{"compound": "AlB2-type TiB2", "system": "(0001)-plane biaxial strain: -4.5%", "experimental value": "unstrained TiB2 (P6/mmm): resistivity = 9 μΩ cm (298 K)", "method": "PBEsol", "remark": "doubtful", "ρ(300 K) [μΩ-cm]": 4.3}
{"compound": "NaYSe2", "space_group": "R-3m", "system": "-2.4% biaxial strain in the (0001) plane", "method": "PBEsol", "polycrystalline transverse sound velocity [km s⁻¹]": 2.463, "elastic Debye temperature θ_D [K]": 281.5}
{"compound": "antifluorite Li2Te", "space_group": "Fm-3m", "experimental value": "volume = 22.93 Å³/atom (diffraction)", "method": "PBE", "volume per atom [A^3/atom]": 23.1}
{"compound": "Al6P5N", "space_group": "P31m", "method": "PBEsol", "formation energy [eV per atom]": -0.66}
{"compound": "Ni3Sn2O2", "space_group": "R-3m", "method": "r2SCAN", "volume per atom [A^3/atom]": 14.5}
{"compound": "hcp Cd", "space_group": "P63/mmc", "system": "at 4 GPa", "experimental value": "Cd (hexagonal, P63/mmc) at ambient pressure: a = 2.979, c = 5.619 Å, density = 8.65 g/cm³ (298 K)", "method": "r2SCAN", "remark": "doubtful: the cell's symmetry or starting geometry may have kept it from a lower structure", "length of lattice vector a [Å]": 3.070, "lattice parameter c [Å]": 4.944, "D_calc [g/cc]": 9.252, "average nearest-neighbor distance [Å]": 3.042, "shortest Cd–neighbor distance in the first coordination shell [Å]": 3.042, "first-shell Cd bond distance (max.) [Å]": 3.070}
{"compound": "PtS", "space_group": "P42/mmc", "system": "(001)-plane biaxial strain: -4.5%", "method": "r2SCAN", "lattice strain Δd/d_0 of the (001) planes [%]": 3.814}
{"compound": "Ga2AlN2P", "space_group": "I-4m2", "method": "PBEsol", "remark": "doubtful: the gap is so narrow that the bands may be crossed or inverted", "calculated bandgap [eV]": 0.08}
{"compound": "delafossite CuRhO2", "space_group": "R-3m", "method": "r2SCAN", "hole conductivity effective mass (directional harmonic mean) [mₑ]": 2.209}
{"compound": "zinc-blende ZnS", "space_group": "F-43m", "system": "+0.8% biaxial strain in the (001) plane", "experimental value": "unstrained ZnS (sphalerite, F-43m): band gap = 3.54 eV (298 K)", "method": "HSE06@PBE", "calculated bandgap [eV]": 3.35}
{"compound": "TiSi2-type Al2Ru", "method": "PBEsol", "remark": "without LO-TO splitting", "ω_max(Γ) [cm-1]": 470}
{"compound": "GeC", "space_group": "R-3m", "system": "-1.2% biaxial strain in the (0001) plane", "method": "PBEsol", "elastic stiffness coefficient c33 [GPa]": 436.9, "elastic stiffness coefficient c44 [GPa]": 97.94, "energy relative to the unstrained structure [meV per atom]": 5.225, "average in-plane stress (tensile positive) [GPa]": -5.666, "ν_H": 0.196, "aggregate compressional wave velocity V_P [km s⁻¹]": 7.857}
{"compound": "NbAlC2", "space_group": "R-3m", "method": "PBE", "volume per atom [A^3/atom]": 10.6}
{"compound": "β-MoB", "method": "PW91", "N(E) within ~0.2 eV of E_F [states/eV per atom]": 0.445, "average v_F [10⁵ m/s]": 5.842}
{"compound": "C", "space_group": "Fd-3m", "system": "-0.8% biaxial strain in the (001) plane", "experimental value": "unstrained C (Fd-3m): volume = 5.67 Å³/atom (293 K, diffraction)", "method": "r2SCAN", "volume per atom [A^3/atom]": 5.6}
{"compound": "AgIrW2", "space_group": "Pmm2", "method": "r2SCAN", "calculated bandgap [eV]": 0.00}
{"compound": "zinc blende CdSe", "space_group": "F-43m", "experimental value": "band gap = 1.7 eV (zincblende, 300 K)", "method": "PBEsol", "calculated smallest valence-to-conduction band gap at the same k-point [eV]": 0.474}
{"compound": "V3Co", "space_group": "Pm-3n", "system": "on the lattice of V3Ir", "method": "r2SCAN", "max. atomic spin moment m_s [Bohr magnetons]": 0.749}
{"compound": "Na4H3I", "space_group": "Pm-3m", "method": "PBEsol", "electron band mass [mₑ]": 0.49}
{"compound": "KAlSi", "space_group": "F-43m", "method": "PET-OMat-S (machine-learned potential)", "lowest zone-centre optic mode frequency (negative when imaginary) [cm-1]": 212.1}
{"compound": "MoAl", "space_group": "Cmmm", "method": "LDA", "volume per atom [A^3/atom]": 14.7}
{"compound": "face-centered cubic Re", "experimental value": "Re (P63/mmc): volume = 14.71 Å³/atom (diffraction)", "method": "PBEsol", "volume per atom [A^3/atom]": 14.6}
{"compound": "lime (CaO)", "experimental value": "CaO (phase not stated): electron mass = 0.5 m_e (700 K, Hall mobility)", "method": "r2SCAN", "electron band mass [mₑ]": 0.57}
{"compound": "GaScYN3", "space_group": "P3m1", "system": "using the YScInN3 cell parameters", "method": "B3LYP", "calculated smallest valence-to-conduction band gap at the same k-point [eV]": 3.428}
{"compound": "ferroselite (FeSe2)", "method": "PBEsol", "Voigt–Reuss–Hill shear modulus [GPa]": 102.9, "Young's modulus (Voigt–Reuss–Hill average) [GPa]": 247.6, "ν_H": 0.203, "aggregate compressional wave velocity V_P [km s⁻¹]": 6.096, "polycrystalline transverse sound velocity [km s⁻¹]": 3.720}
{"compound": "K2NiF4-type SnBa2O4", "system": "+1.6% strain along the [001] axis, no transverse cell relaxation", "method": "PET-OMat-S (machine-learned potential)", "energy relative to the unstrained structure [meV per atom]": 2.272, "uniaxial stress (tension positive) [GPa]": 2.548}
{"compound": "MgAg2Sc", "space_group": "Fm-3m", "method": "PET-OMAD-S (machine-learned potential)", "Voigt–Reuss–Hill shear modulus [GPa]": 29.86, "Young's modulus (Voigt–Reuss–Hill average) [GPa]": 79.20, "elastic stiffness coefficient c11 [GPa]": 96.13, "elastic stiffness coefficient c12 [GPa]": 65.97, "elastic stiffness coefficient c44 [GPa]": 47.03, "ν_H": 0.326}
{"compound": "alpha-MgLiN", "space_group": "F-43m", "method": "PBEsol", "formation energy [eV per atom]": -0.73}
{"compound": "Ni2Si", "space_group": "I4/mmm", "system": "on the lattice of Pt2Si", "method": "PBE", "N(E) within ~0.2 eV of E_F [states/eV per atom]": 0.657, "average v_F [10⁵ m/s]": 4.700, "max. atomic spin moment m_s [Bohr magnetons]": 0.000}
{"compound": "rhombohedral Sb", "space_group": "R-3m", "system": "-1% uniaxial strain along [1-100]", "experimental value": "unstrained Sb (hexagonal, R-3m): density = 6.69 g/cm³ (293 K); unstrained Sb (trigonal, R-3m): a = 4.307, c = 11.273 Å", "method": "PBEsol", "length of lattice vector a [Å]": 4.291, "lattice parameter c [Å]": 11.11, "D_calc [g/cc]": 6.804, "average nearest-neighbor distance [Å]": 2.913, "shortest Sb–neighbor distance in the first coordination shell [Å]": 2.913, "first-shell Sb bond distance (max.) [Å]": 3.300}
{"compound": "LiI", "space_group": "Fm-3m", "system": "at 2 GPa", "experimental value": "LiI (Fm-3m) at ambient pressure: volume = 27.00 Å³/atom (diffraction)", "method": "PET-OMAD-S (machine-learned potential)", "volume per atom [A^3/atom]": 23.8}
{"compound": "Al5CuMoW", "space_group": "P4/mmm", "method": "PBE", "formation energy [eV per atom]": -0.20}